DFT results

Crystal; Symmetry; Case; expt.; Theory; Remark; Net magnetic moment [μB per atom]
MnAl; Pm-3m, No. 221; -1.5% uniaxial strain along [111]; -; WC; -; 0.93
Fe₅Pt₂PdNi₂; P4/mmm, No. 123; -; -; r2SCAN; -; 1.74
Ti₂Cu₄Ni₂B; I4/mmm, No. 139; on the lattice of Ti2Rh4Ni2B; -; PBEsol; -; 0.21
Nb₅CrMn₄; P4/mmm, No. 123; -4.5% biaxial strain in the (001) plane, other dimensions held; -; PBEsol; -; 0.00
MnCu₅As; P4/mmm, No. 123; at 5 GPa; -; SCAN+rVV10; -; 0.64
ZrCrGaC; P3m1; -; -; PBEsol; -; 0.29
Fe₂Au₅Si; Pbam, No. 55; on the lattice of Fe2Rh5Si; -; r2SCAN; -; 0.72
YMnFeGe2; I-4m2; -; -; PBEsol; -; 0.59
DyIBr; P2₁/m, No. 11; on the lattice of LaIBr; -; rVV10; -; 1.43
Ta₃NiO₈; Cm, No. 8; -; -; HSE06; -; 0.17
Cu₂MnSiS₃Se; Cm, No. 8; -; -; PBEsol0; -; 0.62
perovskite SrFeO₃; -; -; saturation moment per atom 0.7 μB (in a saturating field, 4 K, pulsed-field magnetization along [111]); HSE06; -; 0.80
Mn₃Co₄Al; Cmmm, No. 65; +2.25% biaxial strain in the (001) plane, other dimensions held; -; r2SCAN; -; 1.53
YMnGe₂; Cmcm, No. 63; -; -; PBEsol; not the ground state; 0.53
PtCo₂Pd; P3m1, No. 156; on the lattice of FeCo2Pd; -; PBEsol; -; 1.00
cubic perovskite BaFeO₃; -; +2.4% uniaxial strain along [111]; unstrained BaFeO3 (cubic perovskite, Pm-3m): saturation moment per atom 0.7 μB (powder, in a saturating field, magnetisation); PBEsol; -; 0.70